Calculated properties

PET-OMat-S (machine-learned potential) predicts that Al1 Co2 Ni1 [Pmmm] has an incompressibility of 169 GPa. WC gives Cs5 I6 Rb1 [P2/m] an incompressibility of 14 GPa. PET-OMat-S (machine-learned potential) gives Br6 Cd1 Cs2 Pb1 [P4/mmm] an incompressibility of 20 GPa. rVV10 gives CrNbS4 [P-6m2] (remark: doubtful) an incompressibility of 53 GPa. DFT-PBE gives Sb1 Sn1 [Fm-3m] (on the lattice of SnAs) an incompressibility of 120 GPa. PET-MAD-S 1.6 (machine-learned potential) gives La3PbC [Pm-3m] an incompressibility of 65 GPa. DFT (r2SCAN) predicts that Al1 As5 Ga4 [I-4] has an incompressibility of 74 GPa. EAM (force field) predicts that PbCu2 [I4/mmm] has an incompressibility of 84 GPa. PET-MAD-S 1.6 (machine-learned potential) predicts that C3 Ge3 Si5 Sn1 [P3m1] has an incompressibility of 110 GPa. rVV10 gives C1 Cl2 Co2 [P-3m1] an incompressibility of 61 GPa. DFT-PBE gives B3 BeS an incompressibility of 93 GPa. In the lab, it shows a bulk modulus of 105 GPa. WC predicts that rock-salt SnS [Fm-3m] has an incompressibility of 64 GPa. In experiments on SnS (Pnma), the bulk modulus is 38.68 GPa (polycrystal, 97% dense, ultrasonic speeds). PET-OMat-S (machine-learned potential) gives Cu9 In2 Sn1 [P-3m1] an incompressibility of 108 GPa. DFT (LDA) gives Y3TlP4 [Pm-3m] an incompressibility of 91 GPa. PET-OMat-S (machine-learned potential) predicts that Al2 Cu1 Ru3 [P-3m1] has an incompressibility of 203 GPa. SevenNet-l3i5 (machine-learned potential) predicts that HfZrGe2O8 [Pm] has an incompressibility of 88 GPa. GFN1-xTB (tight binding) gives Pt2 S8 Sn1 Ti1 [C2/m] (remark: doubtful: it relaxed to a cell whose proportions differ from the given one's by over 8%) an incompressibility of 32 GPa. PET-OMat-S (machine-learned potential) predicts that cubic K₂ReBr₆ [Fm-3m] (remark: not the ground state) has an incompressibility of 11 GPa. PET-OMAD-S (machine-learned potential) predicts that W2MoSe9 [Cmmm] has an incompressibility of 61 GPa. DFT (r2SCAN) gives C15 TaV₂ an incompressibility of 208 GPa. In experiments on TaV2 (Fd-3m), the bulk modulus is 200 GPa (C15, at low temperatures). PET-OMat-S (machine-learned potential) gives Rb3GaP2 [C2/c] an incompressibility of 12 GPa. DFT-PBEsol gives Co1 Mn1 Sc1 [Imma] (remark: not the ground state) an incompressibility of 168 GPa. SevenNet-0 (machine-learned potential) predicts that C4 Ta3 V1 [Pm-3m] has an incompressibility of 336 GPa. PET-OMAD-S (machine-learned potential) gives C1 N5 Nb6 [C2/m] an incompressibility of 292 GPa.